First-principles data

Calculations on MgZn3S2Se2 in P3m1 with PBEsol yield a minimum optical phonon frequency ω_min at the Γ point (imaginary modes negative) of 42.28 cm⁻¹ and a lattice thermal conductivity κ_⊥ (normal to c) at 300 K of 13.11 W m-1 K-1.
With r2SCAN, we obtain for Cs2TlInCl4 in P2/m (on the lattice of Cs2TlInBr4) a minimum optical phonon frequency ω_min at the Γ point (imaginary modes negative) of -46.47 cm⁻¹.
Calculations on VWAl in Cmcm with PET-OMat-S (machine-learned potential) yield a minimum optical phonon frequency ω_min at the Γ point (imaginary modes negative) of 78.92 cm⁻¹.
Calculations on Mg2PdAg in P4/mmm with PBEsol yield a minimum optical phonon frequency ω_min at the Γ point (imaginary modes negative) of 101.2 cm⁻¹.
With MACE-MPA-0 (machine-learned potential), we obtain for Pb3Sc4O9 in R-3 (in the Ba3Sc4O9 lattice) a minimum optical phonon frequency ω_min at the Γ point (imaginary modes negative) of -125.1 cm⁻¹.
Calculations on SrCaCdGa in F-43m with HSEsol yield a minimum optical phonon frequency ω_min at the Γ point (imaginary modes negative) of 62.49 cm⁻¹.
With r2SCAN, we obtain for La2CoNiO6 in R-3 (+3.6% shear strain between [11-20] and [1-100]) a minimum optical phonon frequency ω_min at the Γ point (imaginary modes negative) of 63.58 cm⁻¹.
With rev-vdW-DF2, we obtain for ScCuSe2 in R-3m (remark: doubtful: the pseudopotential, basis or grid may have caused an error) a minimum optical phonon frequency ω_min at the Γ point (imaginary modes negative) of 93.76 cm⁻¹.
With r2SCAN, we obtain for ZrPd2Mg in Fm-3m a minimum optical phonon frequency ω_min at the Γ point (imaginary modes negative) of 88.83 cm⁻¹.
In the lab, LaNbO4 (C2/c) shows a refractive index of 2.087 (at 589 nm, least principal value). With PBEsol, we obtain for fergusonite lanthanum niobate in C2/c a minimum optical phonon frequency ω_min at the Γ point (imaginary modes negative) of 111.3 cm⁻¹, an orientationally averaged electronic relative permittivity ε_r,∞ of 4.926 and an isotropically averaged refractive index n(λ → ∞) of 2.220.
With rVV10, we obtain for TaZrS3Te in P3m1 a minimum optical phonon frequency ω_min at the Γ point (imaginary modes negative) of 23.56 cm⁻¹.
With HSE06, we obtain for Sc3Pb in P6_3/mmc a minimum optical phonon frequency ω_min at the Γ point (imaginary modes negative) of 78.73 cm⁻¹.
With PBEsol, we obtain for NaLaRuH6 in F-43m (strained +6.75% in shear between [001] and [110]) a minimum optical phonon frequency ω_min at the Γ point (imaginary modes negative) of 148.3 cm⁻¹, an orientationally averaged electronic relative permittivity ε_r,∞ of 5.572 and an isotropically averaged refractive index n(λ → ∞) of 2.361.
With r2SCAN, we obtain for GaAl2PSb2 in P3m1 a minimum optical phonon frequency ω_min at the Γ point (imaginary modes negative) of 49.40 cm⁻¹, an orientation-averaged phonon thermal conductivity at 300 K of 21.38 W m-1 K-1, a lattice thermal conductivity κ_⊥ (normal to c) at 300 K of 21.48 W m-1 K-1, a lattice thermal conductivity in the c direction at 300 K of 21.20 W m-1 K-1 and a Tr(κ_L)/3 at 300 K with zero isotopic mass variance of 21.81 W m-1 K-1.
Experiment gives unstrained CdS (P63mc) a thermal conductivity of 16 W/(m K) (300 K). Experiment gives unstrained CdS (greenockite, P63mc) a thermal conductivity of 14 W/(m K) (in the basal plane). Experiment gives unstrained CdS (wurtzite, P63mc) a thermal conductivity of 0.2 W/(cm K) (along c). Calculations on wurtzite CdS in P63mc (+1% uniaxial strain along [0001]) with PBEsol yield a minimum optical phonon frequency ω_min at the Γ point (imaginary modes negative) of 42.38 cm⁻¹, an orientation-averaged phonon thermal conductivity at 300 K of 14.83 W m-1 K-1, a lattice thermal conductivity κ_⊥ (normal to c) at 300 K of 14.36 W m-1 K-1, a lattice thermal conductivity in the c direction at 300 K of 15.76 W m-1 K-1 and a Tr(κ_L)/3 at 300 K with zero isotopic mass variance of 15.60 W m-1 K-1.
With r2SCAN, we obtain for Y2SiS in P4/mmm (on the lattice of Y2SiSe) a minimum optical phonon frequency ω_min at the Γ point (imaginary modes negative) of 105.9 cm⁻¹.